First-principles data

HfCo3Al2 (P6/mmm) by DFT (PBE) -> density 8.286 g/cm³, mean distance to the nearest neighbour 2.452 Å, lattice constant a 5.055 Å, lattice constant c 3.706 Å, mean distance from the Al site to its 6 nearest neighbours 2.359 Å
RuCoIr (I4mm) by DFT (PBEsol) -> density 15.49 g/cm³, mean distance to the nearest neighbour 2.558 Å, lattice constant a 2.642 Å, mean distance from the Ir site to its 12 nearest neighbours 2.629 Å
PtRu3SiGe3 (Pm) by DFT (PBE) -> density 10.25 g/cm³, mean distance to the nearest neighbour 2.485 Å, lattice constant a 5.870 Å, lattice constant b 3.140 Å, lattice constant c 6.540 Å, β of the conventional cell 90.82 °
collapsed tetragonal LaFe2As2 (I4/mmm) by DFT (PBEsol) -> density 7.980 g/cm³, mean distance to the nearest neighbour 2.467 Å, lattice constant a 3.950 Å, lattice constant c 10.68 Å, mean distance from the La site to its 16 nearest neighbours 3.249 Å [lab value: a = 3.938, c = 11.714 Å (ThCr2Si2 type)]
ordered CdSe<sub>0.5</sub>Te<sub>0.5</sub> (P-4m2, #115) by DFT (PBEsol) -> density 5.804 g/cm³, mean distance to the nearest neighbour 2.687 Å, lattice constant a 4.444 Å, lattice constant c 6.250 Å, shortest distance from Cd to another atom 2.657 Å
MnSnNP (P3m1, #156) by DFT (PBEsol) -> density 5.647 g/cm³, mean distance to the nearest neighbour 2.038 Å, lattice constant a 3.324 Å, lattice constant c 6.719 Å, mean distance from the P site to its 3 nearest neighbours 2.195 Å
PbMgS<sub>2</sub> (P-6m2, #187) by rVV10 -> density 4.109 g/cm³, mean distance to the nearest neighbour 2.556 Å, lattice constant a 4.103 Å, lattice constant c 16.39 Å, mean distance from the Mg site to its 3 nearest neighbours 2.384 Å
Mo3Fe3AlGe (Pm) by DFT (PBE) -> density 8.259 g/cm³, mean distance to the nearest neighbour 2.594 Å, lattice constant a 5.364 Å, lattice constant b 4.408 Å, lattice constant c 5.417 Å, β of the conventional cell 119.4 °
ordered Hf<sub>0.5</sub>Zr<sub>0.5</sub>S<sub>2</sub> (R-3m, #166) by DFT (PBE) -> density 5.681 g/cm³, mean distance to the nearest neighbour 2.557 Å, lattice constant a 4.714 Å, lattice constant c 18.13 Å, mean distance from the S site to its 4 nearest neighbours 2.710 Å
cesium sodium indium chloride (Cs<sub>2</sub>NaInCl<sub>6</sub>) (Fm-3m, #225), (001) plane strained biaxially by -0.8% by DFT (PBEsol) -> density 3.583 g/cm³, mean distance to the nearest neighbour 2.763 Å, shortest distance from Cl to its first shell of neighbours 2.506 Å, longest distance from Cl to its first shell of neighbours 2.750 Å, strain normal to the (001) plane 0.421 %
Bi<sub>2</sub>Te (P-3m1, #164) by PBE+D3(BJ) -> density 9.003 g/cm³, mean distance to the nearest neighbour 3.113 Å, lattice constant a 4.368 Å, lattice constant c 24.36 Å, mean distance from the Te site to its first shell of neighbours 3.223 Å
CaGa2 (Fd-3m) by DFT (r2SCAN) -> density 4.878 g/cm³, mean distance to the nearest neighbour 2.946 Å, lattice constant a 7.878 Å, mean distance from the Ga site to its 6 nearest neighbours 2.785 Å
CsNbSe<sub>3</sub> (Pm-3m, #221) by DFT (r2SCAN) -> density 5.592 g/cm³, mean distance to the nearest neighbour 2.794 Å, lattice constant a 5.160 Å, mean distance from the Se site to its 2 nearest neighbours 2.580 Å
ordered Ga<sub>0.5</sub>In<sub>0.5</sub>Sb (P3m1, #156) by DFT-LDA -> density 5.805 g/cm³, mean distance to the nearest neighbour 2.685 Å, lattice constant a 4.412 Å, lattice constant c 14.53 Å, mean distance from the Sb site to its 4 nearest neighbours 2.711 Å
SnCdO2 (P4mm) by PBE+D3(BJ) -> density 6.412 g/cm³, mean distance to the nearest neighbour 2.217 Å, lattice constant a 3.960 Å, lattice constant c 4.345 Å, mean distance from the Cd site to its 4 nearest neighbours 2.231 Å
magnesium tin nitride (MgSnN<sub>2</sub>) (Pna2<sub>1</sub>, #33) by DFT (PBEsol) -> density 5.099 g/cm³, mean distance to the nearest neighbour 2.072 Å, lattice constant a 5.911 Å, lattice constant b 6.882 Å, lattice constant c 5.476 Å, mean distance from the Sn site to its 4 nearest neighbours 2.071 Å
1T-tungsten disulfide (P-3m1, #164) by rev-vdW-DF2 -> density 7.699 g/cm³, mean distance to the nearest neighbour 2.430 Å, lattice constant a 3.198 Å, lattice constant c 6.038 Å, shortest distance from W to another atom 2.430 Å [lab value: WS2 (C7, P63/mmc): density 7.5 g/cm³]
In<sub>2</sub>B<sub>2</sub>P<sub>3</sub>As (Pmm2, #25) by DFT (PBEsol) -> density 4.803 g/cm³, mean distance to the nearest neighbour 2.171 Å, lattice constant a 3.562 Å, lattice constant b 7.262 Å, lattice constant c 5.601 Å, mean distance from the B site to its 4 nearest neighbours 2.086 Å
W<sub>2</sub>Ag (P-3m1, #164) by DFT (PBE) -> density 15.97 g/cm³, mean distance to the nearest neighbour 2.656 Å, lattice constant a 4.637 Å, lattice constant c 2.656 Å, mean distance from the W site to its 14 nearest neighbours 2.966 Å
Ga<sub>2</sub>AlAs<sub>3</sub> (P3m1, #156) by DFT (PBEsol) -> density 4.755 g/cm³, mean distance to the nearest neighbour 2.453 Å, lattice constant a 4.009 Å, lattice constant c 9.813 Å, mean distance from the As site to its 4 nearest neighbours 2.455 Å
Ti<sub>3</sub>W<sub>3</sub>SiGe<sub>2</sub> (P-62m, #189) by DFT (PBE) -> density 10.25 g/cm³, mean distance to the nearest neighbour 2.576 Å, lattice constant a 7.038 Å, lattice constant c 3.281 Å, mean distance from the W site to its 12 nearest neighbours 2.842 Å
Ag<sub>2</sub>InGaS<sub>4</sub> (I-4, #82) by DFT (PBEsol) -> density 4.903 g/cm³, mean distance to the nearest neighbour 2.368 Å, lattice constant a 5.722 Å, lattice constant c 10.93 Å, mean distance from the S site to its 4 nearest neighbours 2.445 Å
marcasite-type ruthenium diarsenide (Pnnm, #58) by DFT (PBEsol) -> density 8.380 g/cm³, mean distance to the nearest neighbour 2.434 Å, lattice constant a 5.433 Å, lattice constant b 6.171 Å, lattice constant c 2.966 Å, mean distance from the As site to its 6 nearest neighbours 2.633 Å [lab value: density 8.364 g/cm³ (loellingite, 298 K), a = 5.41, b = 6.17 Å (on the paper's own axes)]
LuZn3PAs2 (P-6m2) by DFT-LDA -> density 5.497 g/cm³, mean distance to the nearest neighbour 2.362 Å, lattice constant a 4.335 Å, lattice constant c 10.24 Å, mean distance from the Lu site to its 3 nearest neighbours 2.503 Å